First-principles data

We ran GGA-PBE on Hf$_{3}$Zr$_{3}$TiN$_{7}$ (hafnium zirconium titanium nitride) (I4mm) (-3.6% isotropic strain within the (100) plane) and found that its c lattice constant is 30.52 Å, its ρ is 10.22 g cm⁻³, its mean NN distance is 2.154 Å, its minimum first-shell coordination distance d$_{min}$ of Zr is 2.114 Å, its longest Zr–neighbour distance in the first coordination sphere is 2.258 Å and its perpendicular strain ε$_{⊥}$ along the (100) normal is 2.635 %.
When BiScO$_{3}$ (bismuth scandium oxide) (Pm-3m) is calculated with GGA-PBEsol, the calculated min. direct gap is 1.011 eV.
When the La-Pb compound La$_{3}$Pb (Pm-3m) is calculated with PBE+D3(BJ), the bulk modulus is 45 GPa.
We ran GGA-PBEsol on Al$_{4}$Hf$_{3}$C$_{6}$ (aluminum hafnium carbide) (R-3m) (+1.5% isotropic strain within the (0001) plane) and found that its a is 3.351 Å, its c lattice constant is 48.34 Å, its ρ is 7.582 g cm⁻³, its mean NN distance is 2.124 Å, its minimum first-shell coordination distance d$_{min}$ of Al is 1.939 Å and its longest Al–neighbour distance in the first coordination sphere is 2.166 Å.
When In$_{2}$Ga$_{3}$P$_{5}$ (indium gallium phosphide) (R3m) is calculated with optB88-vdW, the reciprocal of the direction-averaged inverse hole effective mass is 0.188 m₀.
We ran PBE+D3(BJ) on Sb$_{2}$Te$_{3}$ (R-3m) (remark: without LO-TO splitting) and found that its highest phonon wavenumber at q = 0 (without LO–TO splitting) is 168 cm⁻¹. Measurements on it find a highest zone-centre phonon of 165.3 cm⁻¹ (rhombohedral layered tetradymite type, single crystal, 300 K, Raman spectroscopy).
We ran GGA-PBE on ZnMgNF (P-6m2) and found that its enthalpy of formation is -1.23 eV/atom.
We ran GGA-PBEsol on NbSiC$_{2}$ (P3m1) (uniaxially strained by -1% along [11-20]) and found that its DOS near E$_{F}$ (about ±0.4 eV) is 0.250 states/eV per atom, its E$_{strain}$ is 1.171 meV per atom and its tension-positive uniaxial stress is -2.893 GPa.
When θ-Al$_{2}$O$_{3}$ is calculated with SevenNet-l3i5 (machine-learned potential), the enthalpy of formation is -3.01 eV/atom. As measured, Al2O3 (α, R-3c) has a formation enthalpy of -399 kcal/mol (298 K).
We ran GGA-PBEsol on Na$_{3}$AuI$_{4}$ (sodium gold iodide) (R-3m) and found that its calculated min. direct gap is 1.337 eV.
We ran LDA on HgZnSb (mercury zinc antimonide) (P4/nmm) (remark: doubtful) and found that its DOS near E$_{F}$ (about ±0.2 eV) is 0.282 states/eV per atom.
We ran revPBE+D3(BJ) on Sr$_{3}$BaSi$_{4}$N$_{8}$ (Cm) (+1.5% isotropic strain within the (001) plane) and found that its reciprocal of the direction-averaged inverse hole effective mass is 0.839 m₀.
We ran PET-OMat-S (machine-learned potential) on BaFe$_{2}$HfO$_{6}$ (barium iron hafnium oxide) (R32) and found that its average volume per atom is 12.5 Å^3/atom.
When ScInN$_{2}$ (scandium indium nitride) (C2/m) (+1.5% shear, axes [001] and [010]) is calculated with HSEsol, the calculated bandgap energy is 2.53 eV.
We ran r²SCAN on TiSn3S4Se4 (Cm) (+3% uniaxial strain along [100]) and found that its calculated min. direct gap is 0.354 eV.
When SnMgGe$_{2}$O$_{4}$ (I4mm) (at a pressure of 2 GPa) is calculated with rev-vdW-DF2, the average volume per atom is 14.9 Å^3/atom.
We ran rVV10 on AgNO$_{2}$ (Imm2) (uniaxially strained by -1.2% along [100]) and found that its average electron effective mass is 1.68 m₀.
We ran PBE+D3(BJ) on CdI2-type HfSe$_{2}$ (under uniaxial strain of +1.6% in the [11-20] direction, other dimensions fixed) and found that its lowest optical-branch frequency at the BZ center (negative for an imaginary mode) is 95.84 cm⁻¹.
When B2 AlRh (Pm-3m) is calculated with r²SCAN, the average volume per atom is 13.2 Å^3/atom.
When Ti3CN2 (P21/m) is calculated with LDA, the DOS near E$_{F}$ (about ±0.4 eV) is 0.336 states/eV per atom.
We ran GGA-PBEsol on W$_{2}$MoO$_{9}$ (tungsten molybdenum oxide) (Cmmm) (uniaxially strained by -0.75% along [001]) (remark: doubtful: the gap is so narrow that the bands may be inverted) and found that its average electron effective mass is 0.22 m₀.
When TiNiSi$_{4}$ (titanium nickel silicide) (Amm2) (at a pressure of 7.5 GPa) is calculated with r²SCAN, the a is 3.545 Å, the unit-cell parameter b is 3.480 Å, the c lattice constant is 12.18 Å, the ρ is 4.839 g cm⁻³, the mean NN distance is 2.426 Å and the minimum first-shell coordination distance d$_{min}$ of Ni is 2.412 Å.
We ran PET-MAD-S 1.6+D3(BJ) (machine-learned potential) on BiSb$_{3}$Te$_{6}$ (R3m) (uniaxially strained by -2.4% along [1-100]) and found that its E$_{strain}$ is 2.787 meV per atom and its tension-positive uniaxial stress is -1.101 GPa.
When Sc$_{5}$AlN$_{6}$ (scandium aluminum nitride) (C2/m) is calculated with PET-MAD-S 1.6+D3(BJ) (machine-learned potential), the average volume per atom is 10.7 Å^3/atom.
When the Fe-Ga-Al compound Fe$_{2}$Ga$_{3}$Al$_{3}$ (P2/m) is calculated with PET-OMat-S (machine-learned potential), the bulk modulus is 110 GPa.
We ran BLYP on Ti$_{3}$HfSi$_{2}$Ge$_{2}$ (Pmm2) and found that its DOS near E$_{F}$ (about ±0.2 eV) is 0.511 states/eV per atom.
We ran r²SCAN on GeSi$_{3}$O$_{8}$ (P321) and found that its energy relative to the P3 ordering is 0.029 meV per atom.
We ran PET-OMat-S (machine-learned potential) on HfZrTi$_{3}$N$_{5}$ (hafnium zirconium titanium nitride) (Imm2) and found that its average volume per atom is 10.6 Å^3/atom.
When a sheet of CrPCl is calculated with HSEsol, the maximum site-projected spin moment is 2.856 μ_B.
We ran PBE+D3(BJ) on ReSTe (P-6m2) (at a pressure of 8 GPa) (remark: doubtful) and found that its maximum site-projected spin moment is 0.316 μ_B.
We ran PBE0 on Sc$_{3}$InN$_{4}$ (scandium indium nitride) (C2/m) (C2/m configuration, 38% heteroatomic pairs) (remark: doubtful: it includes the strain energy of another functional's geometry) and found that its energy difference ΔE with respect to the C2/m arrangement having 46% dissimilar-atom pairs is -0.681 meV per atom.
We ran GGA-PBEsol on Ti$_{6}$SeS$_{5}$ (P-6m2) (+1.5% isotropic strain within the (0001) plane) and found that its perpendicular strain ε$_{⊥}$ along the (0001) normal is -0.996 %.